B3C3Ce (R3m), (0001) in-plane biaxial strain of +1.5%
functional: GGA-PBEsol
remark: doubtful
average DOS within approximately ±0.2 eV of the Fermi level: 0.585 states/eV per atom

CNTi4V2 (P-3m1)
functional: PBEsol+SOC
average DOS within approximately ±0.2 eV of the Fermi level: 1.168 states/eV per atom

ordered SnSe1.25S0.75 (Cm)
functional: PBE+D3(BJ)
cell volume per atom: 24.5 Å3/atom

AsPRu (Pmn21)
functional: r²SCAN
electron band mass: 0.74 m0

α-Ti (P63/mmc), -2.4% biaxial strain in the (0001) plane
functional: GGA-PBE
cell volume per atom: 16.9 Å3/atom
lab value: unstrained Ti (P63/mmc): volume = 17.66 Å³/atom (diffraction)

rhombohedral antimony, (0001) in-plane biaxial strain of -2.4%
functional: LDA
⟨v_F⟩: 6.922 10⁵ m/s
elastic strain energy: 9.854 meV atom⁻¹
half-trace of the in-plane stress tensor (compression negative): -2.012 GPa

TaSe2 (tantalum diselenide), two-dimensional crystal, uniaxial Δa/a_0 = +0.75%, with a the shortest lattice vector
functional: GGA-PBE
remark: without LO-TO splitting
maximum zone-center phonon frequency (no LO-TO splitting): 251 1/cm

ordered W0.5Mo0.5S2, two-dimensional crystal, -1.5% in-plane biaxial strain
functional: TPSS
CBM depth below vacuum: 3.98 eV

HfTiO4 (P-4m2), at 3 GPa
functional: MACE-MPA-0 (machine-learned potential)
cell volume per atom: 10.5 Å3/atom

O8ScTa2Y (Cm)
functional: GGA-PBEsol
ΔE_f: -3.19 eV per atom

SnO, sheet
functional: GGA-PBE
CBM depth below vacuum: 3.22 eV

In6SSe4Te, two-dimensional crystal, uniaxial strain ε_yy = +0.8%, y in-plane and ⊥ shortest lattice vector
functional: GGA-PBE
remark: doubtful
ionisation energy: 5.81 eV

AsGaLa2Ni2 (Imm2), (001) in-plane biaxial strain of +1.5%
functional: SevenNet-0 (machine-learned potential)
elastic strain energy: 1.900 meV atom⁻¹
half-trace of the in-plane stress tensor (compression negative): 0.958 GPa

Ag3PS4 (silver thiophosphate) (I-42m)
functional: PET-MAD-S 1.6+D3(BJ) (machine-learned potential)
remark: without LO-TO splitting
maximum zone-center phonon frequency (no LO-TO splitting): 485 1/cm

Co3Fe3Ni2 (Pmmm), P = 6 GPa
functional: r²SCAN
magnetization M: 1.82 μB per atom

IrCo2CuAl2 (P-4m2)
functional: revPBE
remark: not the ground state
magnetization M: 0.58 μB per atom